Calculated properties

Crystal, Space group, observed, Theory, Result
LiH4BO4 (lithium metaborate dihydrate), C2, "LiH4BO4 (Pbca): volume 7.76 Å³/atom (120 K, diffraction)", vdW-DF-cx, volume 7.9 Å³ per atom
Pa2O5, R-3m, -, HSE06, calculated band gap 2.89 eV
LaHS, P63/mmc, -, HSEsol, calculated least direct gap 2.99 eV; density 5.45 g/cm³; energy above competing phases -108 meV/atom
TaMnO2N, Cc, -, r2SCAN, net moment 0.00 μB per atom
MnCs2Cl5, P4/mmm, -, r2SCAN+U+rVV10 fit to orders, magnon bandwidth by the fit to orders 23 meV; Curie-Weiss temperature by the fit to orders -182 K; magnon speed by the fit to orders 17.9 km/s
CuCsH2, C2/c, -, r2SCAN, energy of formation -0.21 eV per atom
MgFe3O10P2, P21/c, -, r2SCAN+U, largest altermagnetic splitting 0.13 eV; mean altermagnetic splitting 0.018 eV; lead of the best altermagnetic order over the best other 1.7 meV per magnetic atom
H30Si14C6O25, P-6, -, r2SCAN+rVV10, volume 12.9 Å³ per atom
LiAgGa2Te4, I-4, -, r2SCAN with spin-orbit coupling, band gap with spin-orbit coupling in r2SCAN 1.34 eV
CoB (cobalt monoboride), P6/mmm, -, r2SCAN, largest atomic moment 1.77 μB; magnetisation 0.98 T; size of the spin polarisation at Fermi level 46 %; lead of parallel spins over the best other order 39 meV per magnetic atom
Cu(NO3)2 (copper(II) nitrate), C2/c, -, r2SCAN+rVV10, largest atomic moment 0.64 μB; magnetisation 0.00 T; lead of parallel spins over the best other order -36 meV per magnetic atom
FeRb2I4, P-1, -, r2SCAN+U+rVV10, calculated least direct gap 2.66 eV